Simulation summary

| crystal | space group | system | functional | remark | result | experiment |
|---|---|---|---|---|---|---|
| PtSi (platinum silicide) | F-43m, No. 216 | - | revPBE | doubtful: it includes the strain energy of another functional's geometry | total energy with respect to the Pnma structure 241.8 meV atom⁻¹ | - |
| Si4CGe3 | Pm, No. 6 | +3.6% uniaxial deformation along [001] | PET-MAD-S 1.6 (machine-learned potential) | - | strain-induced change in total energy 14.93 meV atom⁻¹; tension-positive uniaxial stress 7.022 GPa | - |
| GeSi2O6 | C2, No. 5 | - | CHGNet 0.3.0+D3(BJ) (machine-learned potential) | - | atomic volume 13.1 Å³/atom | - |
| TiMoAl6 | P4/mmm, No. 123 | -3.6% biaxial strain parallel to (001), zero out-of-plane strain | PET-OMAD-S (machine-learned potential) | - | strain-induced change in total energy 41.20 meV atom⁻¹; ⟨σ∥⟩ (tension positive) -13.39 GPa | - |
| cubic perovskite yttrium orthoaluminate | Pm-3m, No. 221 | - | SevenNet-0+D3(BJ) (machine-learned potential) | - | atomic volume 10.1 Å³/atom | YAlO3 (P63/mmc): volume 12.34 Å³/atom (diffraction) |
| Y2NiSi4O12 | C2/m, No. 12 | - | PBE+U | - | unit-cell parameter a 7.014 Å; b-axis length 14.57 Å; lattice constant c 4.797 Å; conventional unit-cell parameter β 101.5 ° | - |
| TaNbCN | P3m1 | - | SCAN | - | electronic DOS in a window of about ±0.2 eV centered on the Fermi energy 0.384 states/eV per atom; mean magnitude of the group velocity on the Fermi surface 4.628 10⁵ m/s | - |
| Ge3Si5 | Amm2, No. 38 | - | HSE06@PBE | - | calculated band gap 0.90 eV | - |
| Ba2SrTi3O9 | Pmm2, No. 25 | -3.6% uniaxial deformation along [001] | PBE | - | atomic volume 12.8 Å³/atom | - |
| Ta2W2S5Te3 | Cm, No. 8 | - | PBE+D3(BJ) | - | formation energy per atom -0.71 eV per atom | - |
| La3Y3TaNbO14 | P1 | -0.8% biaxial strain in the (001) plane | PBEsol | - | unit-cell parameter a 6.448 Å; b-axis length 6.468 Å; lattice constant c 7.642 Å; volumetric mass density 6.570 g/cm3; average nearest-neighbor distance ⟨dNN⟩ 2.092 Å; shortest O–X distance (X in the first shell) 1.966 Å | - |
| SnGe3Te4 | Pm | - | rev-vdW-DF2 | doubtful: the gap is so narrow that the bands may be crossed or inverted | calculated band gap 0.08 eV | - |
| WMoSTe3 | P3m1, No. 156 | +1% uniaxial deformation along [1-100] | rVV10 | - | unit-cell parameter a 3.517 Å; lattice constant c 13.79 Å; volumetric mass density 7.857 g/cm3; average nearest-neighbor distance ⟨dNN⟩ 2.664 Å; shortest Mo–X distance (X in the first shell) 2.744 Å; distance from Mo to its farthest first-shell neighbor 2.756 Å | - |
| CoRhS2Br2 | - | two-dimensional (2D) nanosheet, lattice parameters set to CoCrS2Br2 values | revPBE | doubtful | work function Φ 5.83 eV | - |
| In4P3As | Amm2, No. 38 | - | r2SCAN | - | lowest ω_opt(Γ) (< 0 if imaginary) 48.65 cm⁻¹ | - |
| W3Re | P2/m, No. 10 | - | r2SCAN | - | electronic DOS in a window of about ±0.2 eV centered on the Fermi energy 0.644 states/eV per atom; mean magnitude of the group velocity on the Fermi surface 6.454 10⁵ m/s | - |
| CePd2Si2 | I4/mmm, No. 139 | -2.4% (001) biaxial strain | PET-OMat-S (machine-learned potential) | - | atomic volume 17.3 Å³/atom | - |
| soda niter (sodium nitrate) | - | -0.75% (0001) biaxial strain | PBEsol | - | static dielectric constant κ 5.5 | unstrained NaNO3 (R-3c): static permittivity 6.85 (292 K, at 200 kHz) |
| LiTaO3 (lithium tantalate) | Pnma, No. 62 | - | HSE06@PBE | - | calculated direct band gap 4.480 eV | LiTaO3 (R3c): smallest direct gap 4.9 eV (298 K) |
| In6P2AsSb3 | Pmm2, No. 25 | - | r2SCAN | - | atomic volume 30.7 Å³/atom | - |
| SrPbTi2O6 | I4mm, No. 107 | lattice parameters set to BaSrTi2O6 values | r2SCAN | - | calculated direct band gap 2.425 eV | - |
| Li2TaNbO6 | R-3 | - | PET-OMat-S (machine-learned potential) | - | stiffness matrix element C44 113.5 GPa; Poisson's ratio νH in the Hill approximation 0.220; polycrystalline P-wave velocity 6.779 km s⁻¹; isotropic aggregate VS 4.063 km s⁻¹; ΘD (elastic) 602.5 K | - |
| Sc2InAlN4 | C2/m, No. 12 | +4.5% shear deformation between [010] and [100] | PBE | - | strain-induced change in total energy 5.669 meV atom⁻¹; shear stress 3.641 GPa | - |
| GaAl5N6 | P31m | -2% biaxial strain in the (11-20) plane | PBE | - | calculated band gap 3.76 eV | - |